Computed values

| compound | symmetry | functional | volume [Å³/atom] | experiment |
|---|---|---|---|---|
| VO₂ (vanadium dioxide) | #164 | r2SCAN | 11.3 | VO2 (P21/c): volume 9.84 Å³/atom (diffraction) |
| GaGe₂Si₄As | #160 | r2SCAN | 21.4 | - |